DFT results

rSCAN predicts that LaLi2 in No. 191 has an electronic density of states near the Fermi level (within about 0.2 eV) of 0.974 states/eV per atom and an average Fermi velocity of 3.792 10⁵ m/s.
GGA-PBEsol predicts that TiMoN2 in No. 12 ((100) biaxial strain, ε = +0.8%) has an electronic density of states near the Fermi level (within about 0.4 eV) of 0.358 states/eV per atom, a strain energy of 2.636 meV/atom and an average in-plane stress (tensile positive) of 5.499 GPa.
GGA-PBE gives rutile MgF2 in P42/mnm (+1.6% uniaxial strain along [110]) (remark: without LO-TO splitting) a maximum zone-center phonon frequency (no LO-TO splitting) of 485 cm⁻¹. As measured, unstrained MgF2 (P42/mnm) has a highest zone-centre phonon of 515 cm⁻¹ (polarized Raman scattering at room temperature).
PET-OMat-S (machine-learned potential) predicts that HfZr3N4 in C2/m (+2.4% uniaxial strain along [100]) has an average volume per atom of 12.1 Å^3/atom.
GGA-PBEsol gives CoAgAl2 in No. 123 ((001) biaxial strain, ε = -2%) a (001) out-of-plane strain of 3.197 %.
PET-OMAD-S (machine-learned potential) gives Hf3WTi2N6 in No. 12 a lowest optical-branch frequency at the BZ center (negative for an imaginary mode) of -92.60 cm⁻¹.
GGA-PBEsol predicts that Au2CuSn in No. 187 has an average volume per atom of 19.4 Å^3/atom.
PET-OMat-S (machine-learned potential) gives WTiO4 in No. 14 (+1% uniaxial deformation along [100]) an average volume per atom of 11.6 Å^3/atom.
GGA-PBEsol predicts that tetragonal yttrium oxychloride in No. 129 has a lattice constant a of 3.864 angstrom, a lattice constant c of 6.574 angstrom, a mass per unit volume of 4.750 g/cm^3, an average nearest-neighbor distance ⟨d_NN⟩ of 2.489 angstrom, a smallest first-neighbour distance of chlorine of 3.011 angstrom and a longest Cl–X distance (X = first-shell neighbor) of 3.864 angstrom. In the lab, it shows a = 3.908, c = 6.605 Å (tetragonal, PbFCl type, single crystal).
GGA-PBEsol predicts that half-Heusler MgNiBi in F-43m (at 1 GPa) has an electronic density of states near the Fermi level (within about 0.2 eV) of 0.472 states/eV per atom and an average Fermi velocity of 6.912 10⁵ m/s.
GGA-PBE gives Mn3Ga in No. 223 (remark: not the ground state) an E_f of 0.00 eV atom⁻¹.
r²SCAN+D3(BJ) predicts that W2Mo2S5Se3 in No. 156 ((0001) biaxial strain, ε = +3.6%) (remark: without LO-TO splitting) has a maximum zone-center phonon frequency (no LO-TO splitting) of 431 cm⁻¹.